DFT results

Compound  Space group  System  Method  Remark  Result  experiment
InGaN2  P-4m2  -  r²SCAN  -  computed bandgap energy 0.19 eV  In0.5Ga0.5N (alloy, wurtzite, P63mc): band gap = 1.75 eV (film, 295 K, optical absorption)
hexagonal La2Os3Rh  P63/mmc, hexagonal  -  DFT-LDA  -  enthalpy of formation -0.18 eV/atom  -
orthorhombic CaPbGe(151)  Cmcm, orthorhombic  -  r²SCAN  perhaps lowered by a distortion  E_surf 0.40 J m-2  -
BaPbSe2  C2/c  (001) surface  r²SCAN  -  E_surf 0.24 J m-2  -
orthorhombic ZrFeSi2  Pbam, orthorhombic  -  r²SCAN  -  density 5.82 g/cm^3; energy relative to the most stable decomposition products 38 meV atom⁻¹; cohesive energy per atom 5.53 eV/atom; N(EF) 0.47 per eV per atom  -
orthorhombic boron sulfide  Ama2, orthorhombic  -  optB86b-vdW  -  computed bandgap energy 2.23 eV  B2S3 (phase not stated): band gap = 3.7 eV
TiVC2  I41/amd  (100) surface  r²SCAN  -  E_vac − EF 4.00 eV  -
IrPtGe2  P21/m  -  r²SCAN  -  average volume per atom 16.0 A^3/atom  -
cubic trisodium phosphate  P213, cubic  -  r²SCAN  -  average volume per atom 12.4 A^3/atom  -
Co2Pt7  P63/mcm  -  r²SCAN  -  enthalpy of formation -0.07 eV/atom  -
tetragonal TiMnFe2Ni4Sb4(101)  P-42m, tetragonal  -  r²SCAN  -  r2SCAN E_ads(NH3, molecular) -1.37 eV  -
IrPd12Pt3Sb16  P-3m1  -  r²SCAN  -  net magnetization 0.00 μ_B/atom  -
triclinic ordered TlMg6Zn6Te6.5Se6.5  P1, triclinic  -  HSEsol  -  net magnetization 0.00 μ_B/atom  -
tetragonal TmNi2Si2  I4/mmm, tetragonal  -  r²SCAN  -  density 7.90 g/cm^3; energy relative to the most stable decomposition products -57 meV atom⁻¹; N(EF) 0.59 per eV per atom  -
rhombohedral Au2ScInO4(10-14)  R-3m, rhombohedral  -  r²SCAN+rVV10  -  ionization potential (IP) 5.14 eV  -
Hf3Zr3O10Se2  Pc  -  HSE  -  computed minimum vertical gap between the valence and conduction bands 2.48 eV  -